DFT results

4H-SnS<sub>2</sub> by revPBE0 -> calculated band gap 2.92 eV [measured: band gap 2.22 eV (4-layer polytype, optical absorption)]
ordered In<sub>0.5</sub>Al<sub>1.5</sub>PBi (Amm2, orthorhombic) by WC -> calculated band gap 0.00 eV
Ba<sub>2</sub>CdTe<sub>2</sub>F<sub>2</sub> (P-4m2, tetragonal) by HSE06 hybrid DFT -> calculated band gap 2.57 eV
CaHgF<sub>4</sub> (P4/nmm, tetragonal), (2+2) SL by HSE06 hybrid DFT -> calculated band gap 3.79 eV
CsRbPb2Br6 (Pmn21) by HISS -> calculated band gap 3.96 eV
Ni<sub>2</sub>AgCuIn<sub>2</sub> (P3m1, trigonal), (11-20) plane strained biaxially by -2% by DFT-LDA -> calculated band gap 0.00 eV
Zr<sub>6</sub>AgP<sub>2</sub> (P-62m, hexagonal) by r2SCAN meta-GGA -> calculated band gap 0.00 eV
VAu<sub>5</sub> (P2/m, monoclinic), (001) plane strained biaxially by +1.5% by HSEsol -> calculated band gap 0.00 eV
ordered Mg<sub>0.6</sub>Zn<sub>0.4</sub>Se (I-4m2, tetragonal), +2% axial strain in the [110] direction by LDA+U -> calculated band gap 2.10 eV
SrO<sub>2</sub> (Cmcm, orthorhombic), +0.75% axial strain in the [001] direction by evGW@r2SCAN -> calculated band gap 6.36 eV
Ca3WO6 (P21/c), +1.5% shear strain between [100] and [010] by DD-r2SCANH -> calculated band gap 5.71 eV [measured: unstrained Ca3WO6 (P21/c): band gap 3.6 eV (powder, diffuse reflectance)]
magnesite (MgCO<sub>3</sub>) (R-3c, rhombohedral), (0001) plane strained biaxially by -0.75% by HSE06@PBE -> calculated band gap 7.16 eV
InAl<sub>2</sub>PAs<sub>2</sub> (P3m1, trigonal) by HSE06 hybrid DFT -> calculated band gap 1.62 eV
Au<sub>5</sub>Cu (P4/mmm, tetragonal) by r2SCAN+D4+SOC -> calculated band gap 0.00 eV
ordered ZnS<sub>0.8</sub>Te<sub>0.2</sub> (I-4, tetragonal) by B3LYP -> calculated band gap 3.22 eV
ordered Ga<sub>0.4</sub>Sc<sub>0.4</sub>Al<sub>0.2</sub>N (R3m, rhombohedral) by DD-r2SCANH -> calculated band gap 1.98 eV